Simulation summary

[SOGGA] ordered In₀.₂₅Ga₀.₇₅As₀.₂₅Sb₀.₇₅ (Cm, #8): calculated band gap = 0.00 eV
[GAM] ordered Ca₄Mg₁.₅Zn₁.₅ (Amm2, #38): calculated band gap = 0.00 eV
[HSE06 hybrid DFT] Hf₂ZrTi₃Sn₃ (Amm2, #38): calculated band gap = 0.00 eV
[HSE06 hybrid DFT] Rb₂TeCl₆ (rubidium hexachlorotellurate(IV)) (I4/m, #87), (101) surface plane, 5.9 Å thick: calculated band gap = 3.67 eV [lab value: bulk Rb2TeCl6 (Fm-3m): optical gap 2.38 eV (300 K, diffuse reflectance)]